Calculated properties

CsKSeS in P3m1; HSE06; calculated smallest direct gap: 2.38 eV; calculated SOC-corrected band gap: 2.10 eV
monoclinic MgWO4 in C2/c; HSE06; calculated smallest direct gap: 5.27 eV; calculated SOC-corrected band gap: 5.14 eV; calculated SOC-corrected minimum direct gap: 5.26 eV [measured: MgWO4 (P2/c): band gap = 4.95 eV (77 K, excitation threshold of thermally stimulated luminescence); MgWO4 (wolframite, monoclinic, P2/c): band gap = 4.06 eV]
orthorhombic PbAl2S4 in Cccm; HSE06; calculated smallest direct gap: 3.48 eV; calculated SOC-corrected band gap: 2.88 eV; calculated SOC-corrected minimum direct gap: 2.89 eV
rhombohedral HgNiF6 in R-3; HSE06; calculated smallest direct gap: 3.35 eV; calculated SOC-corrected band gap: 3.30 eV
BaLaAgCl6 in P-31c; r²SCAN+rVV10; calculated smallest direct gap: 3.86 eV
monoclinic Sr3AtO7 in Cm; HSE06; calculated smallest direct gap: 2.24 eV; calculated SOC-corrected band gap: 2.16 eV
monoclinic Ca2MgRhO6 in P2_1/c; HSE06; calculated smallest direct gap: 1.35 eV
monoclinic LiCmO2 in P2_1/c; r2SCAN; calculated smallest direct gap: 3.36 eV
tetragonal NaLiPdF6 in P4_2nm; HSE06; calculated smallest direct gap: 4.34 eV; calculated SOC-corrected band gap: 4.32 eV
monoclinic Na2CeSnCl8 in P2/m; HSE06; calculated smallest direct gap: 2.44 eV
tetragonal RaCuFeCmO5 in P4mm; r²SCAN+U; calculated smallest direct gap: 0.83 eV; calculated SOC-corrected band gap: 0.17 eV
tetragonal SeO2 in P4_12_12; HSE06; calculated smallest direct gap: 3.72 eV; calculated SOC-corrected band gap: 3.69 eV
monoclinic Li2CuNpS4 in P2/m; HSE06; calculated smallest direct gap: 0.34 eV
CaCr4(PO4)4 in P1; HSE06; calculated smallest direct gap: 2.19 eV
8H-CdI2 in P3m1; HSE06; calculated smallest direct gap: 3.39 eV; calculated SOC-corrected band gap: 2.89 eV; calculated SOC-corrected minimum direct gap: 3.14 eV [measured: CdI2 (P63mc): smallest direct gap = 3.8 eV (at an unstated temperature, by optical reflectivity, on a single crystal); CdI2 (phase not stated): band gap = 3.5 eV]
orthorhombic ordered TiI0.5Br1.5 in Pmn2_1; r²SCAN+U+rVV10; calculated smallest direct gap: 2.20 eV; calculated SOC-corrected band gap: 2.07 eV